DFT-r2SCAN run on CaCuSr (P-62m, #189) finished: net magnetic moment = 0.0 μB per atom
DFT-r2SCAN run on CaF6NaY (P3, #143) finished: net magnetic moment = 0.0 μB per atom
r2SCAN+rVV10 run on F6Rb2Si (P-3m1, #164) finished: density = 4.00 g/cm³, cohesive energy = 4.78 eV/atom [observed: F6Rb2Si (Fm-3m): density 3.3383 g/cm³ (293 K)]
DFT-HSE06 run on CsNiCl3-type Br3CdCs finished: computed least direct gap = 4.13 eV [observed: optical gap 4.1 eV (experimental value quoted from earlier work)]
DFT-HSE06 run on Ba2O7Pa2 (I4/mmm, #139) finished: computed band gap = 5.1 eV
r2SCAN+rVV10 run on I4Na2Pd (P4/m, #83) finished: net magnetic moment = 0.0 μB per atom
r2SCAN with independent particles and HSE06's gap, at long wavelengths run on GaTaO4 (Cmmm), gap: HSE06, wavelength: 589, thickness: 500 finished: long-wave refractive index by independent particles = 2.09, long-wave birefringence by independent particles = 0.173
DFT-r2SCAN run on Al2B2C2MgSc (P3m1, #156) finished: bulk modulus = 156 GPa